DFT results

Sn2S3Se [Pmc21], I substituting for Se, 1 in 4 by PBE+D3(BJ) -> calculated widest gap near the Fermi level 0.657 eV, calculated gap between filled and empty levels 0.000 eV
WMoO$_6$ [P4cc, #103], vanadium incorporated on the Mo sublattice, 1/4 substitution by r²SCAN+SOC -> calculated widest gap near the Fermi level 0.631 eV, calculated gap between filled and empty levels 0.000 eV
portlandite (CaH$_2$O$_2$), P incorporated on the O sublattice (PO), 1/12 substitution by PBE0 -> calculated widest gap near the Fermi level 2.441 eV, calculated gap between filled and empty levels 1.766 eV, net spin moment of the cell 1 μB, largest spin moment on one atom 0.079 μB
HfSn$_2$S$_5$Se [P3m1, #156], P incorporated on the Se sublattice (PSe), 1/4 substitution by DFT (PBE) (remark: doubtful: the moment doesn't fit the electron count, so bands are partly filled on this k-mesh) -> calculated widest gap near the Fermi level 0.376 eV, calculated gap between filled and empty levels 0.000 eV
InAl$_2$P$_2$As [P3m1, #156], neutral O interstitial (O$_\text{i}$), 24-atom supercell by DFT (PBEsol) -> calculated widest gap near the Fermi level 1.085 eV, calculated gap between filled and empty levels 1.085 eV
ScInGaAlO6 [R3] by DFT (PBE) -> calculated widest gap near the Fermi level 3.119 eV, calculated gap between filled and empty levels 3.119 eV
Mg$_2$Zn$_3$O$_5$ [Imm2, #44], Ni incorporated on the Zn sublattice (NiZn) (site 2 of 2), 1/9 substitution by HSE06 hybrid DFT (remark: doubtful) -> calculated widest gap near the Fermi level 2.674 eV; vs experiment: Zn0.6Mg0.4O (alloy, wurtzite, P63mc): optical gap 4.35 eV (film, 298 K, approximate, excitonic absorption edge, barrier layers, optical transmittance)
YGaAl$_2$N$_4$ [P3m1, #156], neutral N vacancy (VN) (next to 3 Al and 1 Ga), 32-atom supercell by DFT (PBE) -> calculated widest gap near the Fermi level 1.892 eV, calculated gap between filled and empty levels 0.000 eV
K5Te3 [I4/m], neutral K vacancy (15-fold site), 32-atom cell by DFT (PBE) -> calculated widest gap near the Fermi level 0.474 eV, calculated gap between filled and empty levels 0.000 eV
CsMgCl$_3$ [P6$_3$/mmc, #194] by DFT (PBE) -> calculated widest gap near the Fermi level 5.111 eV, calculated gap between filled and empty levels 5.111 eV; vs experiment: band gap 8.5 eV
Ba$_2$PbTiO$_6$ [Cm, #8], neutral Ba vacancy (VBa), 30-atom supercell by HSE06 hybrid DFT (remark: doubtful: the moment doesn't fit the electron count, so bands are partly filled on this k-mesh) -> calculated widest gap near the Fermi level 0.943 eV, calculated gap between filled and empty levels 0.000 eV, net spin moment of the cell 0.999 μB, largest spin moment on one atom 0.403 μB
La$_2$Si$_3$N$_4$O$_3$ [P$\bar{4}$2$_1$m, #113] by HSEsol -> calculated widest gap near the Fermi level 4.035 eV, calculated gap between filled and empty levels 4.035 eV
WMo$_3$Te$_8$ [P$\bar{6}$m2, #187], Sb incorporated on the Te sublattice (SbTe) (site 4 of 4), 4.17% Sb doping by r²SCAN+rVV10 -> calculated widest gap near the Fermi level 0.437 eV, calculated gap between filled and empty levels 0.000 eV
Al$_4$P$_3$As [R3m, #160], neutral P vacancy (VP) (site 2 of 6), 48-atom supercell by DFT (PBEsol) -> calculated widest gap near the Fermi level 0.522 eV, calculated gap between filled and empty levels 0.000 eV
TiSiO4 [C2] by DFT (PBEsol) -> calculated widest gap near the Fermi level 3.808 eV, calculated gap between filled and empty levels 3.808 eV
ZnSiN$_2$ [P3m1, #156], In incorporated on the Zn sublattice (InZn), 1/9 substitution by revTPSS -> calculated widest gap near the Fermi level 0.427 eV, calculated gap between filled and empty levels 0.000 eV
TiO2 [Pnma], Sc substituting for Ti, 1 in 8 by WC -> calculated widest gap near the Fermi level 2.796 eV, calculated gap between filled and empty levels 0.000 eV; vs experiment: undoped TiO2 (phase not stated): band gap 3.03 eV (300 K)
omeiite (OsAs2) [Pnnm], neutral As vacancy, 24-atom cell by DFT-LDA -> calculated widest gap near the Fermi level 0.302 eV, calculated gap between filled and empty levels 0.000 eV; vs experiment: undoped OsAs2 (Pnnm): optical gap 0.9 eV (298 K, diffuse reflectance)
Ge2Si3 [Cm] by DFT (PBE) -> calculated widest gap near the Fermi level 0.534 eV, calculated gap between filled and empty levels 0.534 eV
MgZn$_3$O$_4$ [P3m1, #156], In incorporated on the Zn sublattice (InZn) (site 2 of 3), 16.7% In doping by HSE06 hybrid DFT -> calculated widest gap near the Fermi level 0.574 eV, calculated gap between filled and empty levels 0.000 eV; vs experiment: MgZn3O4 (alloy, P63mc): band gap 3.83 eV (film, optical absorption)
Mo$_2$SeTe$_3$ [P3m1, #156], S incorporated on the Se sublattice (SSe), 1/4 substitution by rev-vdW-DF2 -> calculated widest gap near the Fermi level 0.496 eV, calculated gap between filled and empty levels 0.496 eV
YSc3AlN5 [Cm], neutral Y-on-Sc antisite (site 1 of 3), 30-atom cell by TPSS -> calculated widest gap near the Fermi level 0.247 eV, calculated gap between filled and empty levels 0.247 eV
cristobalite-like BAsO$_4$, neutral As-on-B antisite (AsB), 30-atom supercell by DFT (PBE) -> calculated widest gap near the Fermi level 2.698 eV, calculated gap between filled and empty levels 2.698 eV
2H-WSe2 [P63/mmc], neutral W-on-Se antisite, 24-atom cell by B3LYP -> calculated widest gap near the Fermi level 0.648 eV, calculated gap between filled and empty levels 0.000 eV; vs experiment: undoped WSe2 (P63/mmc): band gap 1.22 eV (indirect)